DFT results

At the r2SCAN+rVV10 level, MoS3 (space group P21/m) shows a volume of 20.6 Å³ per atom.
At the band alignment (HSE06, as a correction to r2SCAN+rVV10) level, the (11-22) NaLiTiF6 surface (space group P312) (against: InP) shows a barrier for electrons from InP by HSE06 of -0.05 eV, a barrier for holes from InP by HSE06 of 5.90 eV and a limiting barrier from InP by HSE06 of -0.05 eV.
At the r2SCAN meta-GGA level, Na2MoO4 (space group I-42d) shows a volume of 16.7 Å³ per atom. Measurements on Na2MoO4 (Fd-3m) find a volume of 13.50 Å³/atom (298 K, diffraction).
At the r2SCAN+rVV10 level, KAg2ScCl6 (space group P21) shows a net moment of 0.00 μB per atom.
At the r2SCAN+rVV10 level, BeInF5 (space group Pnma) shows a density-of-states mass of the electrons of 0.64 mₑ, an electron mass in the lightest direction of 0.59 mₑ, an electron mass in the heaviest direction of 0.74 mₑ, an electrons' distance to the next band at their edge of 1.40 eV, a density-of-states mass of the holes of 11.26 mₑ and a hole mass in the lightest direction of 7.13 mₑ.
According to r2SCAN meta-GGA, La4Rh6Pd7 (space group Im-3m) has a volume of 18.5 Å³ per atom.
At the VASP (PBE) level, Ge-doped Si(001) with +1% applied strain in H ambient (Δμ_H = −0.6 eV) shows a surface energy of 0.875 J/m², a clearing potential of -0.954 eV, a mean surface stress of 0.487 N/m, a distance to a phase boundary of 0.35 eV and a segregation energy of -0.0377 eV.
At the r2SCAN meta-GGA level, PbHfO3 (space group R3c) shows a volume of 14.2 Å³ per atom. In experiments on PbHfO3 (Pbam), the volume is 14.10 Å³/atom (100 K, diffraction).
At the DFT (PBE) level, La3Ge (space group Pm-3m) shows a density of 6.91 g/cm³, a cohesive energy of 4.49 eV/atom and a states at Fermi level of 1.37 per eV per atom.
At the DFT (PBEsol) level, interstitial hydrogen in HoRhIrSi2 (space group P4/nmm) (remark: 4f moments left out) shows a binding energy of one added H atom of -0.36 eV, a volume that one added H atom takes up of 1.8 Å³ and a change of the cell's net moment with one H atom added of 0.00 μB.
According to our DFT code (PBEsol), Si: silicon with 2 Pd and 1 H added, in charge state −1, structure 30e00f has an energy from the start of 0.19 eV.
According to r2SCAN+rVV10, the (001) surface of LaRhGe (space group Pmmn) has a surface energy of 0.72 J/m².